Simulation summary

Crystal  Space group  Case  Functional  Remark  Calculated band gap [eV]  experiment
Te  R-3  -  CAM-B3LYP  -  3.47  Te (trigonal): band gap 0.32 eV (low (cryogenic) temperature)
tetragonal CdTi₂Mo  P4/mmm  -  vdW-DF3-opt2  -  0.00  -
CaSnO3  R-3  -3% uniaxial strain along [11-20], other dimensions held  CAM-B3LYP  doubtful: the step to a band edge, which was taken from another method's bands, may not hold here  8.18  unstrained CaSnO3 (R-3): band gap 4.4 eV (powder, optical absorption)
tetragonal KBiHf₂O₆  P4mm  -  SOGGA11  -  3.50  -
trigonal SnSi₂Ge₃  P3m1  -  MS0  -  0.00  -
ScAlO3  P21/m  -  DFT-r2SCAN  -  5.43  -
Cs2GeCl5Br  I4mm  +1.6% uniaxial strain along [110]  HISS  -  3.85  -
orthorhombic TiPd₃Au₂  Cmmm  -  DFT-HSE06  -  0.00  -